Simulation summary

Q: What does PBE give for LuCuSn [P6_3mc] (-1.6% biaxial strain parallel to (10-10))?
A: The computed E_gap is 0.0 eV.

Task: estimate the PBE result for cubic ZrO2 [Fm-3m].
Answer: computed E_gap 3.4 eV
Experiment gives it a band gap of 5.8 eV (cubic fluorite, indirect).

Q: What does r2SCAN+SOC give for a sheet of lead(II) selenite (PbSeO3) (+1.5% in-plane biaxial strain)?
A: The electron affinity χ is 2.4 eV.

Task: estimate the r2SCAN result for TaNb2W3C5 [Cm] (-1% biaxial strain in the (010) plane).
Answer: average DOS within approximately ±0.4 eV of the Fermi level 0.365 states/eV per atom, total energy per atom referenced to zero strain 4.219 meV atom⁻¹ and average of the two in-plane principal stresses (tension taken as positive) -5.793 GPa

Q: What does vdW-DF-cx give for Sn4S3Te5 [Pm] (remark: doubtful: it includes the strain energy of another functional's geometry)?
A: The formation energy is -0.2 eV atom⁻¹.

Q: What does PBEsol give for Hf2TiO6 [P-3m1] (at 10 gigapascals)?
A: The unit-cell parameter a is 3.487 Å, the lattice constant c is 8.392 Å, the ρ is 9.411 g/cm^3, the average nearest-neighbor distance is 2.082 Å, the smallest first-neighbour distance of titanium is 1.998 Å and the longest Ti–X distance (X = first-shell neighbor) is 2.100 Å.

Q: What does HSE06@PBE give for GeSiO4 [P2_1/c] (+2.4% biaxial strain parallel to (010))?
A: The computed min. direct gap is 4.084 eV.

Task: estimate the PBEsol result for φ-AgIn2.
Answer: computed E_gap 0.0 eV
Experiment gives AgIn2 (I4/mcm) a band gap of 0 eV (C16, a metal, no gap).

Q: What does PBE+D3(BJ) give for W3MoS2Te6 [Pm]?
A: The cell volume per atom is 23 A^3/atom.

Task: estimate the r2SCAN+D3(BJ) result for As5P3O12 [P1].
Answer: computed min. direct gap 3.557 eV

Task: estimate the r2SCAN result for Co3Ni4Cu3 [P3m1].
Answer: cell volume per atom 11 A^3/atom

Q: What does rigid-ion Morse (force field) give for Si3GeO8 [C2]?
A: The cell volume per atom is 14 A^3/atom.

Q: What does PBEsol give for LiAgSe [P4/nmm] (+2% biaxial strain in (001), no Poisson relaxation) (remark: doubtful: the gap is so narrow that the bands may be crossed or inverted)?
A: The computed min. direct gap is 0.622 eV.

Q: What does r2SCAN+D3(BJ) give for WReS4 [Cm] (+1.5% biaxial strain parallel to (100))?
A: The longest W–X distance (X = first-shell neighbor) is 2.447 Å and the strain along the (100) plane normal is -1.114 %.

Q: What does PBEsol give for fluorite-type PtSn2 [Fm-3m]?
A: The bulk modulus B_0 is 108 GPa.

Task: estimate the GFN1-xTB (tight binding) result for B4N2AsP [P1].
Answer: cell volume per atom 10 A^3/atom

Q: What does PBEsol give for delafossite AgInO2 [R-3m] (remark: without LO-TO splitting)?
A: The ω_max(Γ) is 602 cm⁻¹.
When it is measured, the highest zone-centre phonon is 614 cm⁻¹ (3-layer polytype, powder, Raman).

Q: What does PET-MAD-S 1.6 (machine-learned potential) give for Ti2WRu3 [Cmmm]?
A: The cell volume per atom is 15 A^3/atom.

Q: What does PET-OMat-S (machine-learned potential) give for GaVC2 [P6_3mc]?
A: The cell volume per atom is 12 A^3/atom.

Q: What does PBEsol give for elemental silicon-II (+1.2% axial strain in the [110] direction)?
A: The unit-cell parameter a is 4.795 Å, the lattice constant c is 2.625 Å, the ρ is 3.091 g/cm^3, the average nearest-neighbor distance is 2.486 Å, the smallest first-neighbour distance of silicon is 2.486 Å and the longest Si–X distance (X = first-shell neighbor) is 2.625 Å.
When unstrained Si (phase not stated) is measured, the density is 2.33 g/cm³ (p+ diffused layer).

Q: What does LDA give for Ru5Co [P-6m2]?
A: The total magnetic moment per atom is 0.1 μ_B/atom.

Q: What does PBE give for Pb2SnTiO6 [Pmm2]?
A: The computed E_gap is 1.9 eV.

Task: estimate the LDA+U result for Cu2CdSiO4 [P-3m1].
Answer: average DOS within approximately ±0.2 eV of the Fermi level 0.351 states/eV per atom

Q: What does LDA give for PtNiSi2 [P4mm] (+2% uniaxial strain along [100])?
A: The average DOS within approximately ±0.2 eV of the Fermi level is 0.271 states/eV per atom and the Fermi velocity averaged over the Fermi surface is 5.530 10⁵ m/s.